DFT results

With PBE, we obtain for the (100) surface of Sc2O3 (C2/m) (16.9 Å film) an EA of 2.56 eV. With PBE, we obtain for a ScB2N3(110) slab (C2/m) (7.6 Å film) an ionization energy of 4.93 eV. In the lab, ScAuGe (P63mc) shows a = 4.308 Å (Guinier powder X-ray diffraction). Calculations on ScAuGe (P63mc) with PBE yield a unit-cell parameter a of 4.368 Å and a lattice parameter c of 6.905 Å. With r2SCAN, we obtain for Pb replacing Ag (PbAg) in ScAgSn (P-62m) (16.7% Pb) a lattice parameter c of 4.264 Å, an average distance from the dopant site to its 12 nearest neighbors of 3.229 Å and a per-atom volume change ΔV/V_0 of 4.600 %. With PBE, we obtain for BaNbO3 (R-3m) a theoretical band-gap energy of 0.00 eV. Calculations on a zinc-blende TlBi(110) slab (19.4 Å film) with rVV10 (remark: doubtful: the cells may differ in a second way, such as a distortion that only some of them made, so their differences needn't come from the stated change) yield an electronic DOS in a window of about ±0.2 eV centered on the Fermi energy of 0.209 states/eV per atom. Calculations on a neutral Al-on-As antisite (AlAs) in CuAu-ordered InAlAs2 (P-4m2) (32-atom cell) with PBEsol (remark: doubtful) yield a net μ_spin per cell of 0.118 μB and a maximum atom-resolved spin moment of 0.009 μB. With PBEsol, we obtain for SmScIr4 (F-43m) a V/N of 17.2 Å³/atom. Calculations on the (010) face of zinc orthostannate (Zn2SnO4) (Pbam) (4.9 Å film) with r2SCAN yield a theoretical lowest direct bandgap of 2.280 eV. With PBEsol, we obtain for a 2D slab of WSSe (R3m) (1 layer) (remark: doubtful) an EA of 4.03 eV. Calculations on a Ba2Sn(010) slab (Pnma) (11.1 Å film) with PBEsol yield a surface energy per unit area of 0.51 J m-2. Calculations on MgCdSSe (Pmm2) with PBEsol yield a hole conductivity effective mass (directional harmonic mean) of 0.385 m_0.